{"compound": "LaPtP", "space_group": "P63/mmc", "method": "phonons alone in PBEsol, at 300 K", "300 K mean free path of conduction electrons [nm]": 6.6}
{"compound": "Li3AuS2", "space_group": "Ibam", "method": "HSE", "calculated min. direct gap [eV]": 2.81}
{"compound": "VMoO5(OH)", "space_group": "P1", "method": "r²SCAN", "atomisation energy per atom [eV atom⁻¹]": 5.32}
{"compound": "Li2BaCdSb2", "space_group": "P3m1", "method": "r²SCAN", "K0 [GPa]": 37}
{"compound": "Ba7B16O31", "space_group": "C2", "method": "r²SCAN", "average volume per atom [A^3/atom]": 13.8}
{"compound": "Pd2P3S", "space_group": "P-1", "method": "r²SCAN", "D_calc [g cm⁻³]": 5.38, "atomisation energy per atom [eV atom⁻¹]": 4.03}
{"compound": "TlAu(CN)4", "space_group": "C2/m", "method": "r²SCAN", "average volume per atom [A^3/atom]": 20.8}
{"compound": "KTa3S6", "space_group": "P-62m", "method": "r²SCAN", "smallest principal value of ħω_p [eV]": 0.20, "solar-weighted absorptance of a planar surface [%]": 73, "quasi-static Q_LSPR (−ε1/ε2) at 633 nm": 0.00, "reflectivity at 633 nm [%]": 21, "light transmittance τv of a layer of thickness 10 nm under daylight illumination [%]": 79}
{"compound": "ZrGeO4", "space_group": "Cmmm", "method": "r²SCAN, of the electrons alone, at long wavelengths", "n": 2.119, "Δn": 0.128}
{"compound": "Ac2CdSe4", "space_group": "Fd-3m", "method": "HSE", "calculated min. direct gap [eV]": 1.47}
{"compound": "ZrHSe", "space_group": "R-3m", "system": "wavelength: 1064, thickness: 10", "method": "r²SCAN, for the best-conducting or the mean polarisation", "remark": "above a zero of ε1 at 0.32 eV that is too damped to count", "lowest plasmon energy (best-conducting or mean polarization) [eV]": 18.81}
{"compound": "PaTaTc2", "space_group": "Fm-3m", "method": "r²SCAN", "average volume per atom [A^3/atom]": 17.9}
{"compound": "Cu2CdSiSe4", "space_group": "I-4", "method": "HSE", "calculated min. direct gap [eV]": 1.66}
{"compound": "YBi(AsO4)2", "space_group": "I-4m2", "method": "r²SCAN", "effective mass of electrons [m_0]": 0.60}
{"compound": "Ba2AuP7", "space_group": "P21/m", "method": "r²SCAN+rVV10", "D_calc [g cm⁻³]": 4.54, "energy relative to the most stable decomposition products [meV atom⁻¹]": 82, "atomisation energy per atom [eV atom⁻¹]": 3.94}
{"compound": "LaSnSbO6", "space_group": "P312", "method": "HSE", "net spin moment [Bohr magnetons per atom]": 0.00}
{"compound": "ThPtAu", "space_group": "I4/mmm", "method": "r²SCAN", "D_calc [g cm⁻³]": 15.51, "atomisation energy per atom [eV atom⁻¹]": 6.05, "total DOS at the Fermi energy [per eV per atom]": 0.45}
{"compound": "Ba2Bi2O2Se3", "space_group": "C2/m", "method": "G0W0 with spin-orbit coupling", "calculated electronic band gap [eV]": 1.85}
{"compound": "Li2InSn2", "space_group": "I4/mmm", "method": "r²SCAN", "D_calc [g cm⁻³]": 5.66, "energy relative to the most stable decomposition products [meV atom⁻¹]": 142, "atomisation energy per atom [eV atom⁻¹]": 2.59, "total DOS at the Fermi energy [per eV per atom]": 0.38}
{"compound": "Tl4Al3Ge3O12Cl", "space_group": "P-43n", "system": "temperature: 300", "method": "Boltzmann equation in PBEsol", "PBEsol-BTE ⟨κ_lat⟩ at 300 K [W/m-K]": 0.87, "phonon thermal conductivity κph in the direction where it is lowest, from the Boltzmann equation with the PBEsol functional at 300 K [W/m-K]": 0.87, "lattice thermal conductivity anisotropy κ_max/κ_min at 300 K (PBEsol, BTE)": 1.00, "PBEsol-BTE average phonon linewidth normalized by frequency at 300 K [%]": 5.7, "ratio of off-diagonal to total phonon thermal conductivity at 300 K in a PBEsol BTE calculation [%]": 46}
{"compound": "LiBF4", "space_group": "P21/m", "method": "a learned potential, harmonic, on a structure that the potential relaxed and DFT didn't", "lowest zone-center optical phonon frequency (MLIP, imaginary shown as negative) [1/cm]": -108, "highest zone-centre mode wavenumber from an ML force field neglecting LO/TO splitting [1/cm]": 1188, "lowest vibrational wavenumber among modes that double the unit cell (machine-learned force field, negative when imaginary) [1/cm]": -108, "most negative phonon frequency (MLIP, 0 if no imaginary modes) [1/cm]": -108, "upper limit of the phonon spectrum predicted by an ML potential [1/cm]": 1221}
{"compound": "Mg5CuAg3", "space_group": "P-31m", "method": "r²SCAN", "formation energy [eV atom⁻¹]": -0.14}
{"compound": "TaON", "space_group": "Pca21", "method": "r²SCAN", "average volume per atom [A^3/atom]": 10.4, "experiment": "TaON (P21/c): volume 10.76 Å³/atom (diffraction)"}
{"compound": "Li2LaSn", "space_group": "Fm-3m", "method": "r²SCAN", "net spin moment [Bohr magnetons per atom]": 0.00}
{"compound": "PbICl", "space_group": "C2/m", "method": "r²SCAN+rVV10", "remark": "without LO-TO splitting", "highest optical phonon frequency at Γ [1/cm]": 179}
{"compound": "DyCoIn5", "space_group": "P4/mmm", "method": "PBEsol, at 300 K with vibrations", "PBEsol volume at 300 K including vibrational effects [A^3/atom]": 21.64}
{"compound": "ScTeCl", "space_group": "Pmmn", "system": "gap: HSE06, wavelength: 589, thickness: 500", "method": "r²SCAN with spin-orbit coupling, by independent particles and with the shift to HSE06's gap, where absorption reaches 1 per μm", "remark": "by direct transitions alone, 0.48 eV above the indirect gap", "photon energy at α = 1 × 10⁴ cm⁻¹ including spin-orbit coupling (SOC) [eV]": 1.55}
{"compound": "RbScSe2", "space_group": "R-3m", "method": "r²SCAN", "net spin moment [Bohr magnetons per atom]": 0.00}
{"compound": "Re3Tc", "space_group": "P63/mmc", "method": "r²SCAN", "net spin moment [Bohr magnetons per atom]": 0.00}
{"compound": "SrMg2N2", "space_group": "P63/mmc", "method": "r²SCAN+rVV10", "mh* along the heaviest direction [m_0]": 3.18, "splitting between the top two valence bands at the VBM [eV]": 0.09, "minimum interband spacing to the next-higher band over near-edge electron states [eV]": 0.40, "smallest energy separation to the next band among states near the valence band maximum [eV]": 0.00, "splitting between the spin-up and spin-down conduction band minima [eV]": 0.00, "abs(Ev↑ − Ev↓) [eV]": 0.00}
{"compound": "NiSi", "space_group": "Pmmn", "method": "the RPA on formation and cohesion (on PBE's orbitals)", "formation energy from exact exchange plus RPA correlation (EXX+RPA) [eV atom⁻¹]": -0.35, "RPA atomization energy per atom [eV atom⁻¹]": 4.53, "experiment": "NiSi (Pnma): formation enthalpy -20.6 kcal/mol (298 K)"}
{"compound": "CaIn2Te3", "space_group": "Immm", "method": "r²SCAN+rVV10", "calculated electronic band gap [eV]": 0.00}